Calculated properties

Within r2SCAN meta-GGA, Al11AcSiO17N2 (space group P63mc) is found to have a mean atomic volume of 9 Å³/atom.

InNi4La (space group F-43m) was studied in r2SCAN meta-GGA, where its mean atomic volume equals 15 Å³/atom.

IrRuP (space group Pnma) was studied in DFT (PBEsol), where its mean atomic volume equals 13 Å³/atom.

Within r2SCAN meta-GGA, Ho2Ni2Pb (space group Cmmm) is found to have a mean atomic volume of 20 Å³/atom.

Li2Al3TaO8 (space group R-3m) was studied in r2SCAN meta-GGA, where its mean atomic volume equals 10 Å³/atom.

Within r2SCAN meta-GGA, VNa3O4 (space group Pnma) is found to have a mean atomic volume of 12 Å³/atom.

AcAuO2 (space group R-3m) was studied in r²SCAN+rVV10, where its mean atomic volume equals 21 Å³/atom.

Within r2SCAN meta-GGA, Ba2DyBiO6 (space group Fm-3m) is found to have a mean atomic volume of 16 Å³/atom. Experiment gives Ba2DyBiO6 (Fm-3m) a volume of 15.81 Å³/atom (diffraction).

TlPbOBr (space group P4/nmm) was studied in HSE06+D3, where its mean atomic volume equals 25 Å³/atom.

Within r²SCAN+rVV10, PbBaOI2 (space group C2/m) is found to have a mean atomic volume of 34 Å³/atom.

Within r²SCAN+rVV10, CaThIr (space group Cmcm) is found to have a mean atomic volume of 29 Å³/atom.

Sm2Bi4O9 (space group Ibam) was studied in r2SCAN meta-GGA, where its mean atomic volume equals 17 Å³/atom.